When LuAu2In (Fm-3m) (-1.5% biaxial strain in the (001) plane) is calculated with r2SCAN meta-GGA, the mean atomic volume is 20.2 Å^3/atom. Experimentally, unstrained LuAu2In (Fm-3m) has a volume of 19.84 Å³/atom (diffraction).
We ran PET-OMat-S (machine-learned potential) on orthorhombic Cr₂MoO₉ (#65) and found that its mean atomic volume is 14.3 Å^3/atom.
When trigonal ZrSi₇C₈ (#156) is calculated with PET-OMat-S (machine-learned potential), the mean atomic volume is 11.2 Å^3/atom.
When Ti2CoCu (P4/mmm) (-1% uniaxial strain along [100]) is calculated with PET-OMat-S (machine-learned potential), the mean atomic volume is 13.7 Å^3/atom.
When rock-salt TaC (Fm-3m) (-2% uniaxial strain along [111]) is calculated with PET-MAD-S 1.6 (machine-learned potential), the mean atomic volume is 11.0 Å^3/atom. As measured, unstrained TaC (Fm-3m) has a volume of 11.04 Å³/atom (diffraction).
We ran SevenNet-0+D3(BJ) (machine-learned potential) on tetragonal Cs₂AgScCl₆ (#123) (ε_biax = +0.75% in the (001) plane) and found that its mean atomic volume is 29.4 Å^3/atom.
We ran CHGNet 0.3.0 (machine-learned potential) on trigonal Ga₃PAs₂ (#156) and found that its mean atomic volume is 22.6 Å^3/atom.
We ran DFT (PBEsol) on orthorhombic iridium(III) selenide (#60) and found that its mean atomic volume is 18.1 Å^3/atom.
We ran SevenNet-0 (machine-learned potential) on MoAs (I41md) and found that its mean atomic volume is 16.4 Å^3/atom.
When Cu3Co2Ni3 (P-4m2) is calculated with DFT (PBEsol), the mean atomic volume is 10.8 Å^3/atom.
We ran MACE-MPA-0+D3(BJ) (machine-learned potential) on monoclinic YSc₂N₃ (#12) (ε_biax = +0.5% in the (001) plane) and found that its mean atomic volume is 12.5 Å^3/atom.
We ran DFT (PBEsol) on rhombohedral cadmium titanate (#155) and found that its mean atomic volume is 11.8 Å^3/atom. As measured, CdTiO3 (Pna21) has a volume of 11.03 Å³/atom (diffraction).
When cubic Ru₂Cu (#225) is calculated with DFT (PBEsol), the mean atomic volume is 14.5 Å^3/atom.
We ran MACE-MPA-0 (machine-learned potential) on tetragonal SrPbNb₂O₆ (#123) and found that its mean atomic volume is 13.7 Å^3/atom.
When tetragonal EuSnO₂S (#123) is calculated with MACE-MPA-0 (machine-learned potential), the mean atomic volume is 17.2 Å^3/atom.
We ran PET-OMat-S (machine-learned potential) on monoclinic ordered GaSe₀.₂₅S₀.₇₅ (#6) and found that its mean atomic volume is 24.6 Å^3/atom.